{"formula": "B2Ni3Pt2", "sg": "C2/m, no. 12", "xc": "r2SCAN", "reflectance at 589 nm [%]": 58.64, "RI at 589 nm": 2.546, "k (589 nm)": 3.472, "RI at 193 nm": 1.838, "k (193 nm)": 1.640}
{"formula": "AlFe2Ti", "sg": "P4/mmm, no. 123", "case": "(100) biaxial strain, ε∥ = -2.25%, ε⊥ = 0", "xc": "r2SCAN", "DOS within ~0.2 eV of EF [states/eV per atom]": 0.853, "Fermi-surface average of vF [10⁵ m/s]": 2.214, "degree of spin polarisation around EF [%]": -69.63, "maximum local spin moment [Bohr magnetons]": 0.468, "E_strained − E_unstrained [meV atom⁻¹]": 17.87, "direction-averaged in-plane stress σip (positive for tension) [GPa]": -11.38}
{"formula": "Cs2UO4", "sg": "I4/mmm", "case": "+0.75% biaxial strain in the (001) plane", "xc": "r2SCAN", "length of lattice vector a [Å]": 4.436, "c [Å]": 14.89, "mass density [g/cm3]": 6.436, "nearest-neighbor distance averaged over all atoms [Å]": 2.358, "shortest bond length from Cs to its first coordination sphere [Å]": 3.160, "longest Cs bond length in the first coordination shell [Å]": 3.226, "experiment": "unstrained Cs2UO4 (I4/mmm): density 6.57 g/cm³ (ceramic, 298 K, theoretical density from X-ray lattice parameters, hot-pressed sample, powder XRD); unstrained Cs2UO4 (K2MgF4 type, I4/mmm): a = 4.38, c = 14.79 Å"}
{"formula": "InNi3", "sg": "Pm-3m, no. 221", "case": "ferromagnetic (111) planes stacked antiferromagnetically", "xc": "r2SCAN", "maximum local spin moment [Bohr magnetons]": 0.007}
{"formula": "Ag2GeHgSe2Te2", "sg": "Ama2, no. 40", "xc": "HSE06", "DOS within ~0.4 eV of EF [states/eV per atom]": 0.134}
{"formula": "CuGa2In2O8Zn", "sg": "Pm, no. 6", "case": "uniaxial [010] strain of -1%", "xc": "r2SCAN", "magnetic moment per atom [μB/atom]": 0.07}
{"formula": "CuSnF6", "sg": "I4/m", "xc": "PBEsol", "volume per atom [Å3/atom]": 15.0, "experiment": "CuSnF6 (R-3): volume 13.12 Å³/atom (diffraction)"}
{"formula": "rock-salt InP", "sg": "Fm-3m", "case": "at 1 GPa", "xc": "rSCAN", "DOS within ~0.2 eV of EF [states/eV per atom]": 0.494, "Fermi-surface average of vF [10⁵ m/s]": 7.186}
{"formula": "B2NiO6Si", "sg": "R-3, no. 148", "xc": "BLYP", "remark": "doubtful: it includes the strain energy of another functional's geometry", "E_f [eV/atom]": -2.09}
{"formula": "Cu5Ru3Ta8", "sg": "P4mm, no. 99", "xc": "optB86b-vdW", "DOS within ~0.4 eV of EF [states/eV per atom]": 0.582}
{"formula": "MoPt3", "sg": "Pmmm", "xc": "r²SCAN+SOC", "volume per atom [Å3/atom]": 15.2}
{"formula": "PtTe4V", "sg": "P2/m, no. 10", "xc": "vdW-DF2", "volume per atom [Å3/atom]": 30.3}